DFT results

We ran DFT-r2SCAN on a Zn dopant on an Ag site in Mg2AgO6I (space group R3) (site fraction 1/4) and found that its unit-cell edge length a is 5.289 Å, its lattice parameter c is 14.54 Å, its average distance from the dopant site to its 3 nearest neighbors is 1.945 Å and its relative variation of the volume per atom is -0.445 %.

When Zn substituting for Al in Nb3Al2C (space group P4132) (1 in 8) is calculated with DFT-r2SCAN, the unit-cell edge length a is 7.089 Å, the average distance from the dopant site to its 12 nearest neighbors is 2.873 Å and the relative variation of the volume per atom is -0.254 %.

When a Cd dopant on a Zn site (site 1 of 3) in ordered Hg0.4Zn0.6Se (space group Cm) (site fraction 1/9) is calculated with DFT-r2SCAN, the unit-cell edge length a is 7.199 Å, the unit-cell parameter b is 4.157 Å, the lattice parameter c is 17.34 Å, the average distance from the dopant site to its 4 nearest neighbors is 2.651 Å and the relative variation of the volume per atom is 1.585 %.

We ran DFT-r2SCAN on Sn substituting for Bi in Ba2Bi (space group I4/mmm) (1 in 10) and found that its unit-cell edge length a is 5.337 Å, its lattice parameter c is 19.21 Å, its average distance from the dopant site to its 9 nearest neighbors is 3.705 Å and its relative variation of the volume per atom is 0.281 %.

When MgAu5Al (space group P4/mmm) is calculated with DFT-r2SCAN, the unit-cell edge length a is 4.217 Å and the lattice parameter c is 7.001 Å.

We ran DFT-r2SCAN on BaRh6Si4 (space group P-6m2) and found that its unit-cell edge length a is 7.104 Å and its lattice parameter c is 3.800 Å.

When S substituting for As (site 3 of 3) in In4Ga4As3Sb5 (space group Pmm2) (1 in 6) is calculated with DFT-r2SCAN, the unit-cell edge length a is 4.408 Å, the unit-cell parameter b is 4.372 Å, the lattice parameter c is 24.53 Å, the average distance from the dopant site to its 4 nearest neighbors is 2.598 Å and the relative variation of the volume per atom is 0.165 %.

When trirutile-type magnesium tantalate is calculated with DFT-r2SCAN, the unit-cell edge length a is 4.724 Å and the lattice parameter c is 9.191 Å. As measured, it has a = 4.71, c = 9.2 Å (tetragonal, FeTa2O6 type).

We ran DFT-r2SCAN on a Ga dopant on a Sn site (10-fold site) in Pt2Sn3 (space group P63/mmc) (16.7% Ga-doped) and found that its unit-cell edge length a is 4.288 Å, its lattice parameter c is 13.09 Å, its average distance from the dopant site to its 10 nearest neighbors is 2.967 Å and its relative variation of the volume per atom is -3.506 %.

When a Te dopant on a Hf site in cotunnite hafnium oxide (space group Pnma) (site fraction 1/8) is calculated with DFT-HSE06, the unit-cell edge length a is 5.615 Å, the unit-cell parameter b is 3.357 Å, the lattice parameter c is 6.511 Å, the average distance from the dopant site to its 9 nearest neighbors is 2.351 Å and the relative variation of the volume per atom is 3.308 %.

We ran DFT-r2SCAN on Ga2AlNAs2 (space group Cm) and found that its unit-cell edge length a is 12.36 Å, its unit-cell parameter b is 3.741 Å and its lattice parameter c is 5.197 Å.

We ran DFT-r2SCAN on a Sb dopant on a Si site in Ga2SiS (space group I-42d) (10% Sb-doped) and found that its unit-cell edge length a is 5.563 Å, its lattice parameter c is 11.33 Å, its average distance from the dopant site to its 4 nearest neighbors is 2.607 Å and its relative variation of the volume per atom is 1.867 %.

We ran DFT-HSE06 on Ba2ZnBi2 (space group Ibam) and found that its unit-cell edge length a is 7.357 Å, its unit-cell parameter b is 14.46 Å, its lattice parameter c is 7.145 Å, its crystallographic density D_x is 6.625 g/cc, its average nearest-neighbor distance ⟨d_NN⟩ is 3.084 Å and its smallest interatomic separation is 2.863 Å. In experiments on Ba2ZnBi2 (Ibam), a = 7.28, b = 14.325, c = 7.089 Å (200 K, diffraction, on the paper's own axes).

We ran DFT-r2SCAN on Ga7HgP4As4 (space group P1) (middle pair) and found that its unit-cell edge length a is 9.632 Å, its unit-cell parameter b is 9.689 Å, its lattice parameter c is 9.612 Å and its d_min(Hg–Hg) is 4.014 Å.

We ran DFT-r2SCAN on ordered Mg2.5Zn0.5In (space group C2/m) and found that its unit-cell edge length a is 6.256 Å, its unit-cell parameter b is 6.260 Å and its lattice parameter c is 9.261 Å.

We ran DFT-r2SCAN on Se substituting for Br in Ba2H3Br (space group P-3m1) (1 in 9) and found that its unit-cell edge length a is 4.456 Å, its lattice parameter c is 7.625 Å, its average distance from the dopant site to its 14 nearest neighbors is 3.592 Å and its relative variation of the volume per atom is -0.015 %.